Simulation summary

Formula & Space group & Case & Method & Result & experimental value \\
\hline
Co$_{4}$Al$_{3}$Ge & Pmmm & uniaxial strain ε = -2% along [001] & DFT-PBEsol & magnetic moment 0.0 μB per atom & - \\
Ag3P11 & Cm & -1% biaxial strain in the (100) plane & hybrid DFT (HSE06) & calculated lowest direct band-gap energy E$_{dir}$ 1.859 eV; median energy of optical transitions 4.788 eV & - \\
CdIn$_{8}$ & I4/mmm & - & DFT (r2SCAN) & ΔH$_{f}$ 0.0 eV atom⁻¹ & - \\
orthorhombic Ta$_{3}$N$_{5}$ & - & uniaxial strain ε = +3% along [001] & hybrid DFT (HSE06) & calculated lowest direct band-gap energy E$_{dir}$ 2.448 eV & - \\
BaCo2Si & P63/mmc & - & PBEsol+DMFT & largest persistent d-electron local moment in the paramagnet 0.461 μ_B; largest instantaneous d-electron local moment 1.415 μ_B; quasiparticle mass enhancement 1.718 & - \\
CuAg$_{7}$ & Fm$\bar{3}$m & biaxially strained by +2% in the (100) plane & DFT-PBEsol & density of states N(E) averaged over approximately E$_{F}$ ± 0.2 eV 0.272 states/eV per atom; energy relative to the unstrained structure 7.730 meV atom⁻¹; mean in-plane stress (negative in compression) 3.796 GPa & - \\
MnRhCoGe & F$\bar{4}$3m & - & hybrid DFT (HSE06) & ΔH$_{f}$ -0.6 eV atom⁻¹ & - \\
C$_{2}$H$_{2}$N$_{4}$O$_{12}$ & P2$_{1}$/c & biaxially strained by +1.2% in the (010) plane & rVV10 & calculated lowest direct band-gap energy E$_{dir}$ 3.756 eV & - \\
chalcopyrite-type ZnGeP$_{2}$ & - & - & DFT-PBEsol & calculated lowest direct band-gap energy E$_{dir}$ 1.251 eV & smallest direct gap 2.37 eV (chalcopyrite, 298 K) \\
Ba$_{4}$Pd & Pm$\bar{3}$m & with the lattice vectors of Ba$_{4}$Ni & hybrid DFT (HSE06) & density of states N(E) averaged over approximately E$_{F}$ ± 0.2 eV 0.728 states/eV per atom; Voigt–Reuss–Hill shear modulus 8.83 GPa; Young's modulus (Voigt–Reuss–Hill average) 22.48 GPa; C$_{11}$ 28.36 GPa; C$_{12}$ 10.56 GPa; C$_{44}$ 8.78 GPa & - \\
NiAs-type CrS & P63/mmc & on the lattice of TiS & LAK & density of states N(E) averaged over approximately E$_{F}$ ± 0.2 eV 0.522 states/eV per atom; mean Fermi speed 3.209 10⁵ m/s; degree of spin polarisation around E$_{F}$ 36.52 %; maximum local spin moment 3.676 μ_B & unstrained CrS (C2/c): ordered moment 3.4 μB (for Cr, 77 K) \\
WTa$_{3}$Co$_{7}$Cu & P3m1 & - & PET-OMat-S (machine-learned potential) & ΔH$_{f}$ -0.1 eV atom⁻¹ & - \\
Pb5MgSe3Te3 & P3m1 & -4.5% biaxial strain in the (11-20) plane & DFT (r2SCAN) & volume 29 Å³ per atom & - \\
YPt3B2 & P6/mmm & - & MACE-MPA-0 (machine-learned potential) & ΔH$_{f}$ -0.6 eV atom⁻¹ & - \\
Ag$_{5}$Co$_{2}$S$_{4}$Br & Imm2 & - & hybrid DFT (HSE06) & magnetic moment 0.0 μB per atom & - \\
Ti$_{2}$FeIr$_{2}$CuGa$_{2}$ & P$\bar{4}$m2 & - & vdW-DF-cx & magnetic moment 0.1 μB per atom & - \\
Ta5VAu2 & P-4m2 & - & MS-B86bl & density of states N(E) averaged over approximately E$_{F}$ ± 0.2 eV 0.993 states/eV per atom; degree of spin polarisation around E$_{F}$ 18.64 %; maximum local spin moment 1.401 μ_B & - \\
HgCu$_{3}$S$_{3}$Te & P3m1 & - & WC & density of states N(E) averaged over approximately E$_{F}$ ± 0.2 eV 0.592 states/eV per atom & - \\
C$_{4}$H$_{10}$Cl$_{2}$N$_{10}$Zn & C2/c & biaxially strained by +3.6% in the (001) plane & HSE06+D3 & volume 12 Å³ per atom & unstrained C4H10Cl2N10Zn (C2/c): volume 11.06 Å³/atom (120 K, diffraction) \\
In6GaAs7 & R3 & - & r2SCAN0 & calculated lowest direct band-gap energy E$_{dir}$ 1.338 eV & - \\
AlB2-type NbB$_{2}$ & - & - & DFT-PBEsol & incompressibility 303 GPa & - \\
ε-Bi$_{2}$O$_{3}$ & Pccn & uniaxial strain ε = +1% along [100] & SevenNet-0+D3(BJ) (machine-learned potential) & energy relative to the unstrained structure 0.160 meV atom⁻¹; uniaxial stress (+ tensile, − compressive) 0.289 GPa & - \\
MgZnHg$_{4}$S$_{2}$Se$_{4}$ & Cm & - & DFT (r2SCAN) & direction-averaged hole mass m$_{h}$ (harmonic mean) 0.155 mₑ & - \\
HfRh$_{6}$Sn & P4/mmm & - & PBEsol+SOC & density of states N(E) averaged over approximately E$_{F}$ ± 0.2 eV 0.895 states/eV per atom & - \\